Computed values

PET-OMat-S (machine-learned potential) predicts that WCo [Pmma, #51] (remark: without LO-TO splitting) has a highest optical phonon frequency at Γ of 246 cm-1.
DFT (PBEsol) predicts that Zr₂V₂CN₃ [Pm, #6] (remark: without LO-TO splitting) has a highest optical phonon frequency at Γ of 700 cm-1.
DFT (PBEsol) predicts that Rb2HfBrI5 [I4mm] (remark: without LO-TO splitting) has a highest optical phonon frequency at Γ of 194 cm-1.
rVV10+SOC gives Zr₃S₂Se₄ [P3̄m1, #164] (-1% (0001) biaxial strain) (remark: without LO-TO splitting) a highest optical phonon frequency at Γ of 313 cm-1.
PET-MAD-S 1.6 (machine-learned potential) predicts that Hf₂Bi [I4/mmm, #139] (remark: without LO-TO splitting) has a highest optical phonon frequency at Γ of 166 cm-1.
HSE06 hybrid DFT predicts that TiS [P6₃/mmc, #194] (remark: without LO-TO splitting) has a highest optical phonon frequency at Γ of 355 cm-1.
DFT (PBEsol) gives Zn₃Cu [Pmmm, #47] (remark: without LO-TO splitting) a highest optical phonon frequency at Γ of 209 cm-1.
rVV10 gives N [C2/c] (at 2 GPa) (remark: without LO-TO splitting) a highest optical phonon frequency at Γ of 2322 cm-1. Measurements on N2 (Pa-3) at ambient pressure find a highest zone-centre phonon of 2328 cm⁻¹ (Raman).